Q: What does DFT (PBEsol) give for Ga2AlPBi2 (#119)?
A: The mean atomic volume is 27.5 Å^3/atom.

Task: estimate the DFT (r2SCAN) result for Ca3AsBrCl2 (#123).
Answer: mean atomic volume 28.0 Å^3/atom

Task: estimate the r²SCAN-L result for W2RuNi (Pmm2) (+1% uniaxial strain along [001]).
Answer: ⟨vF⟩ 3.379 10⁵ m/s, strain energy per atom 1.180 meV atom⁻¹ and applied uniaxial stress (σ > 0 for tension) 2.970 GPa

Q: What does HSE06+BSE give for HfZrO4 (#115) (P = 5 GPa)?
A: The binding energy of the lowest zero-momentum exciton is 0.408 eV, the excitation energy of the lowest-lying bright excitonic state is 5.372 eV and the n_BSE(589 nm) is 2.333.

Measurements on Bi2S3 (Pnma) find a volume of 25.11 Å³/atom (diffraction).
Q: What does DFT (PBEsol) give for Bi2S3 (#167)?
A: The mean atomic volume is 27.2 Å^3/atom.

Task: estimate the AM05 result for Cs6Ag3AuI2 (I4mm).
Answer: theoretical band gap 0.48 eV

Q: What does DFT (r2SCAN) give for TiAl (Fd-3m)?
A: The average DOS within approximately ±0.2 eV of the Fermi level is 0.898 states/eV per atom, the ⟨vF⟩ is 3.327 10⁵ m/s, the spin polarization near the Fermi level is -25.67 % and the largest atomic spin magnetic moment is 1.093 μB.

Q: What does DFT (PBEsol) give for Sc4RhIn (#123)?
A: The mean atomic volume is 20.7 Å^3/atom.